Crystal  Space group  Case  expt.  Theory  Remark  Result
cubic K2Sn2O3  -  In replacing Sn (In_Sn), 1 in 8  -  DFT (LDA)  doubtful  net magnetic moment of the simulation cell (spin only) 0.407 μB; maximum spin magnetic moment on a single atom 0.152 μB
Bi2 Br5 Cl1  -  sheet  -  optB88-vdW  doubtful  VBM depth below vacuum 7.55 eV
Ge1 Pd1 Pt1 Si1  Cm, No. 8  -  -  MACE-MPA-0 (machine-learned potential)  -  ΔH_f -0.55 eV atom⁻¹
(0001)-oriented Mg3 Sn1 surface  P63/mmc, No. 194  12.9 Å film  -  DFT (LDA)  -  electron work function 3.76 eV
alpha-cristobalite SiO2  P43212  (001) surface, 5.3 Å film  SiO2 (amorphous): ionisation energy 9.4 eV  PBE+D3(BJ)  -  VBM depth below vacuum 7.90 eV
(010)-oriented Ga1 In1 N2 surface  Pmc21, No. 26  11.8 Å film  In0.5Ga0.5N (alloy, wurtzite, P63mc): band gap 1.75 eV (film, 295 K, optical absorption)  HSE06@PBE  -  calculated band gap 1.28 eV
As2 Au1 Ba2 Pt1  P-6m2, No. 187  neutral vacancy on the Au sublattice (V_Au), 24-atom cell  -  BLYP  doubtful  density of states within about 0.4 eV of the Fermi energy 0.422 states/eV per atom
beta-Si3N4  -  C replacing N (C_N) (site 1 of 2), 1 in 16  -  PBE+D3(BJ)  -  net magnetic moment of the simulation cell (spin only) 1 μB; maximum spin magnetic moment on a single atom 0.833 μB
(010)-oriented Ge4 Se2 Sn1 Te3 surface  Cm, No. 8  6.2 Å film  -  rSCAN  doubtful: it includes the strain energy of another functional's geometry  specific surface energy 0.31 J/m²
Ge2 N4 Si1  I-42d, No. 122  vanadium replacing Si, 1 in 4  -  DFT (r2SCAN)  -  net magnetic moment of the simulation cell (spin only) 0.999 μB; maximum spin magnetic moment on a single atom 0.963 μB
Sn3SiC4  P-43m  neutral C vacancy, 32-atom cell  -  DFT-PBEsol  -  avg. 1NN radial relaxation around the defect (+ outward, − inward) -0.051 angstrom; largest atomic shift in the host crystal 0.135 angstrom
(11-20)-oriented Al1 C1 Si1 Ta1 surface  R3m, No. 160  4.5 Å film  -  AM05  doubtful: it includes the strain energy of another functional's geometry  specific surface energy 2.25 J/m²
C2 Ge7 Mg7 N12  R-3, No. 148  far pair  -  DFT-PBEsol  -  net magnetic moment of the simulation cell (spin only) 2 μB; maximum spin magnetic moment on a single atom 0.258 μB; pairwise interaction energy ΔE_int (positive = repulsive) -0.175 eV
Al1 Au1 La1 Mg1  F-43m, No. 216  neutral La-on-Al antisite defect (La_Al), 32-atom cell  -  revPBE  -  density of states within about 0.4 eV of the Fermi energy 0.508 states/eV per atom
Ni2 Pd1  P-3m1, No. 164  Co replacing Pd (Co_Pd), 25% Co  -  WC  -  density of states within about 0.4 eV of the Fermi energy 1.431 states/eV per atom; spin polarisation of the electronic states near the Fermi level -69.79 %; net magnetic moment of the simulation cell (spin only) 8.02 μB; maximum spin magnetic moment on a single atom 1.819 μB
(11-20)-oriented Br1 Co2 P1 surface  P-6m2, No. 187  9.6 Å film  -  DFT (LDA)  -  density of states within about 0.2 eV of the Fermi energy 0.822 states/eV per atom
(010)-oriented As1 In3 P2 surface  Imm2, No. 44  12.8 Å film  -  MS2  -  VBM depth below vacuum 5.20 eV
Si4 Ta1 Ti3  Pmmm, No. 47  neutral vacancy on the Ta sublattice (V_Ta), 32-atom cell, from the pure elements  -  PET-OMat-S (machine-learned potential)  -  E_form 1.50 eV
Pt1 S3 Se3 Sn2  -  neutral vacancy on the Se sublattice (V_Se) (site 1 of 3) in a sheet, 27-atom cell  -  DFT-PBE  doubtful  VBM depth below vacuum 5.23 eV
Ni1 Pd1 Si2  -  (010) film, about 11 Å thick (on the ordered crystal's own axes), with Ge for the outermost Si  -  DFT-PBE  -  density of states within about 0.2 eV of the Fermi energy 0.470 states/eV per atom
(110)-oriented Nb1 Ru2 Ti1 surface  Fm-3m, No. 225  4.4 Å film  -  DFT (r2SCAN)  doubtful  density of states within about 0.2 eV of the Fermi energy 0.809 states/eV per atom
wurtzite InN  P63mc  (11-20) surface, 7.0 Å film  -  PET-OMat-S (machine-learned potential)  -  specific surface energy 1.26 J/m²
Cd3S2Se  P-3m1  -  -  DFT (r2SCAN)  -  ΔH_f -0.71 eV atom⁻¹
Hf2ZrTiO8  Pm  neutral Ti interstitial, 24-atom cell, from the pure elements  -  DFT-PBEsol  -  E_form 2.43 eV
In1 Sb1 Se3  -  sheet  -  DFT-PBEsol  -  lattice parameter a 3.989 angstrom; b lattice parameter 6.902 angstrom; mean nearest-neighbour distance 2.753 angstrom; out-of-plane distance between the outermost atoms 6.529 angstrom; average distance from Se to its 3 nearest neighbors 2.783 angstrom
(11-20)-oriented Ge1 Se1 Sn2 Te2 surface  P3m1, No. 156  8.7 Å film  -  HSE06@PBE  -  calculated smallest valence-to-conduction band gap at the same k-point 1.142 eV
(010)-oriented O4 Si1 Sn1 surface  Cmmm, No. 65  12.9 Å film  -  DFT-PBE  doubtful: it includes the strain energy of another functional's geometry  specific surface energy 1.04 J/m²
rock-salt TaC  Fm-3m  neutral C vacancy, 32-atom cell, Ta-rich  -  DFT-PBEsol  doubtful  E_form -0.68 eV
Ga  Cmce  (010) surface, 11.6 Å film  -  DFT-PBE  doubtful  density of states within about 0.2 eV of the Fermi energy 0.566 states/eV per atom
Cd2 Mg1 Te4 Zn1  Cm, No. 8  -  -  PET-OMat-S (machine-learned potential)  -  arithmetic mean of the Voigt and Reuss shear moduli 14.22 GPa; Young's modulus (Voigt–Reuss–Hill average) 37.69 GPa; Poisson's ratio (Voigt–Reuss–Hill average) 0.326; polycrystalline P-wave velocity 3.310 km s⁻¹; polycrystalline transverse sound velocity 1.683 km s⁻¹; elastic-constant Debye temperature T_D 173.2 K
Ag2 Cd1 Li1  -  (110) film, about 9 Å thick, with Pb for the outermost Cd  -  DFT-PBE  -  calculated band gap 0.00 eV
Mo4Se7Te  P3m1  neutral Se vacancy (site 5 of 7), 36-atom cell, from the pure elements  -  PBE+D3(BJ)  -  E_form 3.08 eV